formula & symmetry & case & method & remark & result & lab value \\
\hline
Ba2TiPbO6 & I4/m & on the lattice of Ba2ZrPbO6 & PBEsol & - & avg. NN distance r_NN 2.204 angstrom; average distance from the Ti site to its 6 nearest neighbors 2.000 angstrom & - \\
ordered Ga₀.₇₅Al₀.₂₅P₀.₈₇₅As₀.₁₂₅ & P3m1 & - & PBEsol & - & m_e* 0.29 m₀ & - \\
ordered Sc₀.₅In₀.₅N & R-3m & - & PBE & - & energy relative to the P-3m1 ordering 19.26 meV atom⁻¹ & - \\
LiTaO3 & Cmcm & - & HSE06 & - & calculated minimum vertical band gap 5.378 eV & LiTaO3 (R3c): smallest direct gap 4.9 eV (298 K) \\
θ-aluminum oxide & C2/m & - & rigid-ion Morse (force field) & - & mean atomic volume 8.9 A^3/atom & volume 9.37 Å³/atom (diffraction) \\
CdSnO₂ & P4mm & - & LDA & - & mean atomic volume 16.1 A^3/atom & - \\
magnesium cyanamide & R-3m & - & optB88-vdW & - & softest optical mode frequency at q = 0 (negative if unstable) 255.2 cm-1 & - \\
CsKH4SO5 & Cm & - & PBE & doubtful & directionally averaged hole effective mass (harmonic mean) 3.616 m₀ & - \\
CaC2-type barium peroxide & - & -1% uniaxial strain along [100] & WC & - & directionally averaged hole effective mass (harmonic mean) 2.982 m₀; E_strained − E_unstrained 0.578 meV atom⁻¹; uniaxial stress (tension positive) -1.025 GPa & - \\
CdHgTe2 & P3m1 & - & B3PW91 & - & calculated band gap 0.96 eV & - \\
CdZnMo2O8 & P2 & - & PET-OMat-S (machine-learned potential) & - & mean atomic volume 12.3 A^3/atom & - \\
ordered W₀.₅Mo₀.₅Se₀.₅Te₁.₅ & P3m1 & at 3 GPa & HSE06@PBE & - & calculated band gap 0.85 eV & - \\
La2RuAlO6 & R-3 & -1% uniaxial strain along [0001] & PBEsol & - & net magnetic moment μ 0.10 μB per atom & - \\
cubic perovskite rubidium zinc fluoride & Pm-3m & +1% biaxial strain in the (110) plane & GW (G₀W₀@LDA) & - & calculated minimum vertical band gap 8.668 eV & - \\
GaAl₂BN₄ & Pm & - & r2SCAN & - & calculated band gap 4.14 eV & - \\
ordered TiSi₀.₅Ge₀.₅ & Pmma & +1% biaxial strain in the (010) plane & r2SCAN & - & maximum first-shell bond length around germanium 2.616 angstrom; strain perpendicular to the (010) plane -1.092 % & - \\
ordered In₀.₅Ga₀.₅S & - & 2D sheet, -1% biaxial strain in its plane & PBEsol & - & E_strained − E_unstrained 2.135 meV atom⁻¹; average in-plane stress (tensile positive) -0.977 N/m & - \\
Ir2TlSi2 & P-3m1 & - & PET-OMat-S (machine-learned potential) & - & E_form 0.02 eV per atom & - \\
Cd3S2Se & R3 & - & PBEsol & - & m_e* 0.09 m₀ & - \\
PtNiAl₃ & P3m1 & at 4 GPa & r2SCAN & - & volume change -2.433 % & - \\
hexagonal MnNiGe & - & - & PBE & - & mean atomic volume 12.7 A^3/atom & - \\
TiSiO4 & I41md & -0.75% biaxial strain in the (100) plane & PBE & - & cell length c 5.703 angstrom; density ρ 4.191 g/cc; avg. NN distance r_NN 1.797 angstrom; minimum distance from O to its nearest neighbors 1.742 angstrom; maximum first-shell bond length around oxygen 1.974 angstrom; strain perpendicular to the (100) plane 0.355 % & - \\
Mo₂RuN₃ & P-6m2 & - & PET-OMat-S (machine-learned potential) & without LO-TO splitting & highest Γ-point phonon frequency 604 cm-1 & - \\
BaCa₂PAs & P4mm & - & PBEsol & - & m_e* 0.32 m₀ & - \\